Calculated properties

Experimentally, InSeI (I41/a) has a volume of 36.45 Å³/atom (diffraction).
Q: What does r²SCAN+D3(BJ) give for InSeI in No. 12?
A: The volume per atom is 34.7 Å³ per atom.

Task: estimate the LDA result for NaCd2InS4 in I-42m.
Answer: volume per atom 24.7 Å³ per atom

Q: What does HSE give for BeCdSn2Bi4 in No. 82?
A: The volume per atom is 34.2 Å³ per atom.

Q: What does r²SCAN give for Mn2SiMoC4 in No. 156?
A: The volume per atom is 11.4 Å³ per atom.

Q: What does PET-OMAD-S (machine-learned potential) give for CdZn7S6Se2 in No. 156?
A: The volume per atom is 20.6 Å³ per atom.

Q: What does GGA-PBEsol give for Ba2GaNbO6 in No. 225?
A: The volume per atom is 12.9 Å³ per atom.

Q: What does GGA-PBEsol give for WTi3C4 in No. 187?
A: The volume per atom is 10.5 Å³ per atom.

Task: estimate the GGA-PBEsol result for La2SbSe in No. 12.
Answer: volume per atom 30.4 Å³ per atom

Q: What does GGA-PBEsol give for MoRu2 in No. 187?
A: The volume per atom is 14.0 Å³ per atom.

Task: estimate the OFR2 result for MgCdZnTe2Se in No. 5.
Answer: volume per atom 29.4 Å³ per atom

Task: estimate the SOGGA11 result for LiAg2SbS4 in No. 82 (uniaxial strain ε = +1% along [110]).
Answer: volume per atom 25.8 Å³ per atom

Task: estimate the r²SCAN+D3(BJ) result for TaSnS3Te in No. 156.
Answer: volume per atom 22.6 Å³ per atom